[DFT-r2SCAN] Mn4N [Pm-3m] (remark: doubtful): volume = 12.6 Å³/atom; vs expt.: volume = 11.57 Å³/atom (diffraction)
[DFT-r2SCAN] Sc4SbS2 [Cmcm], (001) plane strained biaxially by -3%: volume = 19.8 Å³/atom
[r2SCAN+D3(BJ)] C8H6N2O2Te4 [P-1]: volume = 14.6 Å³/atom
[PET-OMat-S+D3(BJ) (machine-learned potential)] La2GeI2 [R-3m], pressure: 8 GPa: volume = 30.2 Å³/atom; vs expt.: La2GeI2 (R-3m) at ambient pressure: volume = 37.51 Å³/atom (diffraction)
[optB88-vdW] TiSi2-type RuAl2: volume = 14.1 Å³/atom
[r2SCAN+rVV10] NbSn2S6 [R-3]: volume = 22.6 Å³/atom
[PET-OMat-S (machine-learned potential)] Zr2CoGe [P21/m], (010) plane strained biaxially by -1%: volume = 17.8 Å³/atom
[DFT-r2SCAN] Al5As4Sb [I-4], +2.25% uniaxial strain along [001]: volume = 24.3 Å³/atom
[DFT-HSE06] ordered Sr0.25Ca1.75Ni [P1]: volume = 30.2 Å³/atom
[EAM (force field)] Zr3W [Immm]: volume = 20.8 Å³/atom
[DFT-PBEsol] Nb3W3Mo2 [Cmm2]: volume = 16.2 Å³/atom
[DFT-PBEsol] MAX-phase Mo2GaC, +1.5% [11-20] uniaxial strain: volume = 13.1 Å³/atom